Simulation summary

Compound	Symmetry	Case	Method	Remark	Result	observed
WMoS3Se	P3m1	+1% biaxial strain in the (0001) plane, other dimensions held	GW (G₀W₀@LDA)	doubtful	calculated energy gap 1.20 eV	-
YGa4BN6	No. 156	-	rSCAN	-	conduction-band effective mass 0.23 m₀	-
α-cristobalite germanium dioxide	-	-	PBE	-	atomic volume 15.8 Å³ per atom	GeO2 (P42/mnm): volume = 9.20 Å³/atom (diffraction)
RbZn2BO3H2	No. 155	-	AM05	-	atomic volume 14.8 Å³ per atom	-